{"compound": "V₃W₆Mo₂", "space_group": "C2/m", "method": "r2SCAN meta-GGA", "product of λ and the phonons' mean square energy in r2SCAN [meV²]": 127, "logarithmic mean energy of the phonons that couple in r2SCAN [meV]": 22.3}
{"compound": "Be2SiO4", "space_group": "I-42d", "experiment": "Be2SiO4 (phenacite, R-3): linear thermal expansion coefficient = 6.36 10⁻⁶/K (298 to 1273 K)", "method": "r2SCAN meta-GGA", "mean linear thermal expansion at 300 K in the full quasi-harmonic approximation by r2SCAN [10⁻⁶/K]": 3.9, "share of the positive part of the expansion at 300 K that modes with a negative Grüneisen parameter cancel, by r2SCAN [%]": 1, "ratio of the lattice thermal conductivity to the linear expansion at 300 K in r2SCAN [MW/m]": 22.46}
{"compound": "HgGe₅Si₂SbAs", "space_group": "P3m1", "system": "(10-12) surface plane", "method": "r2SCAN meta-GGA", "remark": "perhaps lowered by a distortion", "surface energy [J/m²]": 0.73}
{"compound": "Ba₄Hf₃TaO₁₂", "space_group": "Im-3m", "method": "r2SCAN meta-GGA", "spin polarisation of the current, negative for the minority spin [%]": 0.00, "lowest plasma frequency of any direction [eV]": 2.55, "highest plasma frequency of any direction [eV]": 2.55, "resistivity times mean free path [10⁻¹⁶ Ω m²]": 32.7, "resistivity times mean free path, along the best axis [10⁻¹⁶ Ω m²]": 32.7, "resistivity times mean free path, along the worst axis [10⁻¹⁶ Ω m²]": 32.7}
{"compound": "BaCo(SO4)2", "space_group": "R-3", "method": "r2SCAN+U", "energy of formation [eV per atom]": -2.04}
{"compound": "Cu₂SiTe₂Se", "space_group": "Cmc2₁", "method": "perturbation theory (r2SCAN)", "electronic permittivity, as AMSET was given it": 12.6}
{"compound": "NaTlS", "space_group": "Pnma", "system": "(011) surface", "method": "r2SCAN meta-GGA", "surface energy [J/m²]": 0.24}
{"compound": "ThC2", "space_group": "I4/mmm", "experiment": "ThC2 (C2/c): volume = 14.69 Å³/atom (diffraction)", "method": "r2SCAN, at 300 K with vibrations", "volume at 300 K with vibrations by r2SCAN [Å³ per atom]": 15.56}
{"compound": "YMgSi2O5N", "space_group": "C2", "system": "temperature: 300", "method": "r2SCAN meta-GGA", "lattice thermal conductivity in its best direction at 300 K by the Boltzmann equation in r2SCAN [W/(m K)]": 10.37, "mean lattice thermal conductivity with one isotope of each element at 300 K by the Boltzmann equation in r2SCAN [W/(m K)]": 8.97, "share of the heat-carrying phonons' scattering that is by four-phonon collisions at 300 K by the Boltzmann equation in r2SCAN [%]": 3.3, "free path beyond which half of the heat is carried at 300 K by the Boltzmann equation in r2SCAN [nm]": 49.0, "lattice thermal conductivity along a at 300 K by the Boltzmann equation in r2SCAN [W/(m K)]": 8.93, "lattice thermal conductivity along b at 300 K by the Boltzmann equation in r2SCAN [W/(m K)]": 7.70}
{"compound": "Ga₂MoO₆", "space_group": "P4₂/mnm", "method": "r2SCAN, of the electrons alone, at long wavelengths", "birefringence": 0.161, "refractive index": 2.447}
{"compound": "TiCuAl₄", "space_group": "I4/mmm", "method": "DFT (PBEsol)", "volume [Å³ per atom]": 14.6}
{"compound": "ScTi₂B₄C", "space_group": "R-3m", "system": "spin-orbit: if heavy", "method": "r2SCAN meta-GGA", "phonon-limited resistivity at 300 K along the best direction in r2SCAN, with any correction for spin-orbit coupling [μΩ cm]": 9.05, "ratio of the highest to the lowest resistivity by direction in r2SCAN, with any correction for spin-orbit coupling": 1.28, "phonon-limited resistivity at 77 K by Ziman's formula in r2SCAN, with any correction for spin-orbit coupling [μΩ cm]": 0.23, "rise of the phonon-limited resistivity with temperature at 300 K in r2SCAN, with any correction for spin-orbit coupling [% per K]": 0.562, "Drude lifetime of the electrons at 300 K in r2SCAN, with any correction for spin-orbit coupling [fs]": 27.2, "plasma energy in r2SCAN, with any correction for spin-orbit coupling [eV]": 4.29}
{"compound": "TiV4C", "space_group": "P4/nmm", "method": "r2SCAN meta-GGA", "net moment [μB per atom]": 0.00}
{"compound": "Na2SnNb3O9", "space_group": "P3c1", "method": "r2SCAN meta-GGA", "spin polarisation of the current, negative for the minority spin [%]": 0.00, "lowest plasma frequency of any direction [eV]": 2.83, "highest plasma frequency of any direction [eV]": 2.98, "resistivity times mean free path [10⁻¹⁶ Ω m²]": 26.7, "resistivity times mean free path, along the best axis [10⁻¹⁶ Ω m²]": 25.7, "resistivity times mean free path, along the worst axis [10⁻¹⁶ Ω m²]": 29.0}
{"compound": "LaCu₂AlTe₄", "space_group": "I-42m", "method": "HSE06+D3", "calculated least direct gap [eV]": 0.33, "density [g/cm³]": 6.46}
{"compound": "AlHF2", "space_group": "C2/c", "method": "r2SCAN meta-GGA", "density [g/cm³]": 2.68, "energy above competing phases [meV/atom]": 31, "cohesive energy [eV/atom]": 4.49}